First-principles data

[AM05] Sc3C2 (P-3m1, trigonal): N(E) within ~0.2 eV of E_F = 0.460 states/eV per atom, Drude plasma energy ħω_p averaged over directions = 1.827 eV, bare in-plane plasma frequency ω_p,ab = 2.226 eV, ħω_p,c = 0.321 eV, orientation-averaged ρλ product = 35.77 10⁻¹⁶ Ω m², ρλ perpendicular to the c-axis = 24.20 10⁻¹⁶ Ω m²
[PBEsol] RbLi2F3 (Immm, orthorhombic): electron effective mass m* = 0.56 m0
[r2SCAN] HfPdGe (F-43m, cubic): harmonic mean of the directional hole effective masses = 0.400 m0
[PBEsol] Nb2Mn3Ge (R-3m, rhombohedral): bulk modulus B = 231 GPa
[SCAN] MgZnO2 (Cmmm): calculated minimum direct band gap = 2.529 eV; vs experiment: MgZnO2 (alloy, P63mc): band gap 4.5 eV (film)
[PET-MAD-S 1.6 (machine-learned potential)] Rb3YCl6 (R-3), on the lattice of Rb3YBr6 (remark: without LO-TO splitting): highest-frequency Γ mode without LO–TO splitting = 244 cm^-1
[rVV10] TaMn3S8 (R-3m, rhombohedral): calculated E_g = 0.00 eV
[LDA] TiZr3SSe7 (P3m1, trigonal): N(E) within ~0.4 eV of E_F = 0.235 states/eV per atom
[PBEsol] HgPbSe2 (P-4m2, tetragonal), +2% biaxial strain parallel to (110): cell volume per atom = 33.7 Å3/atom
[PBEsol] dialuminum triselenide (Imm2, orthorhombic): cell volume per atom = 24.5 Å3/atom; vs experiment: Al2Se3 (Cc): volume 24.63 Å³/atom (diffraction)
[r2SCAN] In4BN2Sb3 (R3m, rhombohedral): calculated E_g = 0.00 eV
[PBEsol] SrCaN4 (C2, monoclinic): cell volume per atom = 13.7 Å3/atom
[PBEsol] In2Ga3AsBi4 (Imm2, orthorhombic), in the In2Ga3AsSb4 lattice: calculated E_g = 0.00 eV
[HSE06] ZrMn2O6 (P-31m), at 7.5 GPa (remark: not the ground state): softest optical mode frequency at q = 0 (negative if unstable) = 213.6 cm^-1
[optB88-vdW] Nb2WB6 (R-3m, rhombohedral) (remark: doubtful: the cell and its end members may not have kept one structure): NbB2–WB2 mixing energy (P6/mmm endmembers as reference) = -3.737 meV/atom
[DSH] Rb2InBiI6 (R3), at 4 GPa: calculated minimum direct band gap = 1.907 eV
[HSE06] Mg6IrCu2 (P-3m1, trigonal): heat of formation = -0.11 eV per atom
[PBEsol] Ga3Al2N2As3 (R3m, rhombohedral), in the Ga3Al2N2P3 lattice (remark: without LO-TO splitting): highest-frequency Γ mode without LO–TO splitting = 721 cm^-1
[LAK] AlBN2 (R3m), at 6 GPa: cell volume per atom = 8.1 Å3/atom
[r2SCAN] Pt3In2Cu (P-3m1, trigonal): cell volume per atom = 16.8 Å3/atom
[PET-MAD-S 1.6 (machine-learned potential)] CdLa2N2 (I4/mmm, tetragonal) (remark: doubtful: it relaxed to a cell whose proportions differ from the given one's by over 8%): softest optical mode frequency at q = 0 (negative if unstable) = 53.00 cm^-1
[revM06] KRhTe2 (P-3m1, trigonal): calculated minimum direct band gap = 2.877 eV
[HSE06] CaAg2S2 (P-3m1, trigonal): calculated E_g = 1.85 eV
[r²SCAN+D3(BJ)-ATM] KSrRhH6 (F-43m, cubic), +3% biaxial strain parallel to (110) (remark: without LO-TO splitting): highest-frequency Γ mode without LO–TO splitting = 1896 cm^-1